[PBE] SrBaDySbO₆ (F4̄3m): mean atomic volume = 15 A^3/atom
[MACE-MPA-0 (machine-learned potential)] CdHg4S4Te (R3m): mean atomic volume = 29 A^3/atom
[EAM (force field)] Fe₈Co₅Ni₃ (P2/m), (001) biaxial strain, ε = +1.6% (remark: doubtful: it relaxed to a cell whose proportions differ from the given one's by over 8%): mean atomic volume = 12 A^3/atom
[PBEsol] L12 MgAg₃ (Pm3̄m): mean atomic volume = 17 A^3/atom [lab value: volume 17.34 Å³/atom (diffraction)]
[LDA] SnSiC₂ (P4̄m2), (100) biaxial strain, ε = -0.5%: mean atomic volume = 12 A^3/atom
[PET-OMat-S (machine-learned potential)] GeSi₂ (Imma): mean atomic volume = 21 A^3/atom
[PBE] YSc₃Al₂N₆ (Pmm2): mean atomic volume = 11 A^3/atom
[PBE] anti-Ruddlesden-Popper Ca4Sb2O (I4/mmm): mean atomic volume = 26 A^3/atom [lab value: volume 25.53 Å³/atom (diffraction)]